First-principles data

- La2NiO4 (space group Cmce): GGA-PBE cell volume per atom 13.8 Å³ per atom; vs experimental value: volume 13.47 Å³/atom (diffraction)
- FeOsB₄ (space group Pmn2₁, no. 31): r²SCAN cell volume per atom 8.1 Å³ per atom
- Pd₂ZnAs (space group Cmcm, no. 63): r²SCAN cell volume per atom 15.6 Å³ per atom
- Ta₄C₃N (space group Pm3̄m, no. 221): r²SCAN cell volume per atom 11.0 Å³ per atom
- SrNi₂AsP (space group P4/nmm, no. 129): r²SCAN cell volume per atom 17.5 Å³ per atom
- TlTe (space group I4/mcm): HSE cell volume per atom 34.4 Å³ per atom; vs experimental value: TlTe (P42/nmc): volume 31.97 Å³/atom (diffraction)
- BaCuCrTe₃ (space group Cmcm, no. 63): r²SCAN cell volume per atom 28.0 Å³ per atom
- TlInSi2Se6 (space group P1): r2SCAN+rVV10 cell volume per atom 27.4 Å³ per atom
- CaBeC (space group Pnma, no. 62): r²SCAN cell volume per atom 13.8 Å³ per atom
- KCr₂Si₂O₈ (space group C2/m, no. 12): r²SCAN cell volume per atom 9.9 Å³ per atom
- EuZnPBr (space group R3̄m, no. 166): r2SCAN+rVV10 cell volume per atom 24.7 Å³ per atom
- Co3VO6 (space group R3): r2SCAN+U cell volume per atom 9.7 Å³ per atom
- CsAg₂F₅ (space group I4₁md, no. 109): r2SCAN+rVV10 cell volume per atom 18.7 Å³ per atom
- BaCaMn₂O₆ (space group C222₁, no. 20): r2SCAN+U cell volume per atom 12.0 Å³ per atom
- La(CN₂)Br (space group P2₁/m, no. 11): r²SCAN cell volume per atom 17.0 Å³ per atom
- PdAs (space group P6₃/mmc, no. 194): r2SCAN+rVV10 cell volume per atom 17.2 Å³ per atom
- Be₂NbN₃ (space group C2/c, no. 15): r²SCAN cell volume per atom 9.7 Å³ per atom
- Nb₃AuH₃ (space group Pm3̄n, no. 223): r²SCAN cell volume per atom 11.3 Å³ per atom
- Sr₃AsBr₃ (space group Pm3̄m, no. 221): GGA-PBE cell volume per atom 35.5 Å³ per atom
- RbBaLaWO₆ (space group R3, no. 146): r²SCAN cell volume per atom 15.9 Å³ per atom
- UOS (uranium oxysulphide) (space group P4/nmm, no. 129): r²SCAN cell volume per atom 16.7 Å³ per atom; vs experimental value: volume 16.48 Å³/atom (diffraction)
- Li₃Pt₂H₁₂ (space group P4̄m2, no. 115): r²SCAN cell volume per atom 8.2 Å³ per atom
- KXeTeF₇ (space group Cmcm, no. 63): r²SCAN cell volume per atom 21.5 Å³ per atom
- Rb₂MgGe₄ (space group F4̄3m, no. 216): r²SCAN cell volume per atom 31.1 Å³ per atom